DFT results

Crystal  Space group  Method  Volume [Å3/atom]  measured
lithium metasilicate (Li<sub>2</sub>SiO<sub>3</sub>)  Cmc2<sub>1</sub>  AM05  10.0  volume = 9.83 Å³/atom (298 K, diffraction)
C15 Laves phase TaV<sub>2</sub>  -  DFT-PBEsol  14.6  volume = 15.29 Å³/atom (diffraction)
As2 Cs1 Na4 Rb1  Pmm2  MACE-MPA-0 (machine-learned potential)  33.1  -
chalcopyrite silver aluminium selenide  -  MS0  24.5  volume = 23.83 Å³/atom (diffraction)